BeZnGe<sub>2</sub>As<sub>4</sub> (I-4, no. 82) was studied in WC, where its volume equals 21.1 Å³/atom.
FrLiHgSe2 (I-4m2) was studied in PET-MAD-S 1.6 (machine-learned potential), where its volume equals 30.3 Å³/atom.
Y<sub>3</sub>PdAl<sub>3</sub>Si<sub>2</sub> (yttrium palladium aluminum silicide) (P-62m, no. 189) was studied in PET-OMat-S (machine-learned potential), where its volume equals 19.5 Å³/atom.
lithium triniobate (P2<sub>1</sub>/c, no. 14) was studied in vdW-DF-cx, where its volume equals 11.4 Å³/atom. In experiments on it, the volume is 11.40 Å³/atom (diffraction).
Within DFT (PBEsol), BaCaSn (Pnma) is found to have a volume of 36.6 Å³/atom.
the Ba-Cu-Ga compound BaCuGa<sub>3</sub> (I4mm, no. 107) was studied in PET-OMat-S (machine-learned potential), where its volume equals 22.0 Å³/atom.
In<sub>2</sub>GaAs<sub>3</sub> (indium gallium arsenide) (Cmc2<sub>1</sub>, no. 36) was studied in r²SCAN+D3(BJ), where its volume equals 26.1 Å³/atom.
Within optPBE-vdW, IrSi (P21/c) is found to have a volume of 14.3 Å³/atom. When IrSi (Pnma) is measured, the volume is 13.99 Å³/atom (diffraction).
Within DFT (PBEsol), Hg<sub>2</sub>MgZn<sub>7</sub>Se<sub>2</sub>Te<sub>8</sub> (Cm, no. 8) is found to have a volume of 28.5 Å³/atom.
the Cu-Au-Sn compound Cu<sub>4</sub>AuSn (C2, no. 5) was studied in DFT-LDA, where its volume equals 13.5 Å³/atom.
Within r2SCAN meta-GGA, Ga2AlB2As5 (Cm) is found to have a volume of 18.9 Å³/atom.
Within PET-OMat-S (machine-learned potential), CdCN2 (C2/m) is found to have a volume of 13.7 Å³/atom. Experiment gives CdCN2 (R-3m) a volume of 13.10 Å³/atom (diffraction).
Within B3PW91, Al<sub>2</sub>PAs (I-42d, no. 122) is found to have a volume of 21.7 Å³/atom.
Within r2SCAN meta-GGA, the V-Cr compound VCr<sub>7</sub> (Cmmm, no. 65) is found to have a volume of 11.5 Å³/atom.
Within PET-OMat-S (machine-learned potential), ordered Rb₀.₅K₀.₅InSbH (No. 6) is found to have a volume of 30.9 Å³/atom.
HgZnS<sub>2</sub> (mercury zinc sulfide) (I-42d, no. 122) was studied in PET-OMAD-S (machine-learned potential), where its volume equals 22.0 Å³/atom.
Hf<sub>4</sub>Zr<sub>2</sub>GaSb<sub>2</sub> (hafnium zirconium gallium antimonide) (Amm2, no. 38) was studied in BEEF-vdW, where its volume equals 21.6 Å³/atom.
SrSbVO<sub>5</sub> (P-1, no. 2) was studied in PET-OMat-S+D3(BJ) (machine-learned potential), where its volume equals 15.4 Å³/atom.
zircon-type dysprosium vanadate was studied in DFT (PBEsol), where its volume equals 13.2 Å³/atom. Experiment gives it a volume of 13.42 Å³/atom (diffraction).
Sc4P3Se (Pm-3m) was studied in r2SCAN meta-GGA, where its volume equals 19.1 Å³/atom.
the Ta-Nb-Ru compound TaNb<sub>3</sub>Ru<sub>2</sub> (Amm2, no. 38) was studied in HSE06 hybrid DFT, where its volume equals 16.3 Å³/atom.
Within r2SCAN meta-GGA, BaMo<sub>2</sub>F<sub>8</sub> (barium molybdenum fluoride) (Immm, no. 71) (remark: not the ground state) is found to have a volume of 14.6 Å³/atom.
Within HSE06 hybrid DFT, the Ta-Ti-V-Cu compound Ta<sub>3</sub>TiV<sub>6</sub>Cu<sub>2</sub> (R3m, no. 160) is found to have a volume of 14.4 Å³/atom.
Lu<sub>2</sub>Sc<sub>2</sub>CS<sub>3</sub> (Cmmm, no. 65) was studied in PET-OMAD-S (machine-learned potential), where its volume equals 17.0 Å³/atom.